Computed values

Crystal & Space group & System & Functional & Remark & Result & expt. \\
\hline
HfNb$_{2}$CN$_{2}$ & P3m1, no. 156 & under biaxial strain of -1% in the (11$\bar{2}$0) plane & DFT-r2SCAN & - & ε$_{⊥}$ (normal to the (11$\bar{2}$0) plane) 0.786 % & - \\
D023 MnPd$_{3}$ & I4/mmm, no. 139 & ferromagnetic & DFT-PBE & - & maximum local spin moment 3.964 μ_B & MnPd3 (I4/mmm): ordered moment 4 μB (for Mn, give or take 0.2, by neutron diffraction, on a polycrystal) \\
Bi3SbTe6 & - & sheet & DFT-PBE & - & electron affinity (EA) 4.47 eV & - \\
WMoC & P3m1 & -4.5% uniaxial strain along [1-100], other dimensions held & WC & - & near-Fermi-level density of states (DOS, window half-width ≈ 0.2 eV) 0.473 states/eV per atom; mean Fermi speed 6.657 10⁵ m/s; strain energy per atom 45.88 meV/atom; uniaxial tensile stress (negative in compression) -26.50 GPa & - \\
Hf$_{2}$Au & I4/mmm, no. 139 & - & DFT-PBE & without LO-TO splitting & highest optical phonon frequency at Γ 162 cm^-1 & - \\
MgZn$_{3}$O$_{4}$ & Cm, no. 8 & under biaxial strain of +2.4% in the (100) plane & DFT-PBE & - & computed direct band gap 1.357 eV & Mg0.25Zn0.75O (alloy, wurtzite, P63mc): band gap 3.8 eV (film, 300 K, optical absorption) \\
SrGaSO$_{2}$ & P4/mmm, no. 123 & constrained to the SrFeSO$_{2}$ lattice & DFT (LDA) & - & computed bandgap energy 0.00 eV & - \\
Ga$_{4}$AsSb$_{3}$ & Amm2, no. 38 & - & DFT-PBE & - & formation energy per atom -0.19 eV per atom & - \\
sinoite (Si$_{2}$N$_{2}$O) & - & under biaxial strain of -2% in the (001) plane & DFT (LDA) & - & longest N–X distance (X = first-shell neighbor) 1.712 Å; ε$_{⊥}$ (normal to the (001) plane) 0.335 % & - \\
PtRhCo$_{2}$ & R$\bar{3}$m, no. 166 & - & DFT-PBE & - & net spin moment 1.17 μB per atom & - \\
BaLaTi$_{2}$O$_{6}$ & Fm$\bar{3}$m, no. 225 & - & DFT-r2SCAN & - & formation energy per atom -3.47 eV per atom & - \\
CaPb$_{2}$ & P6$_{3}$/mmc, no. 194 & under biaxial strain of -2% in the (0001) plane & DFT-PBE & - & near-Fermi-level density of states (DOS, window half-width ≈ 0.2 eV) 0.461 states/eV per atom & - \\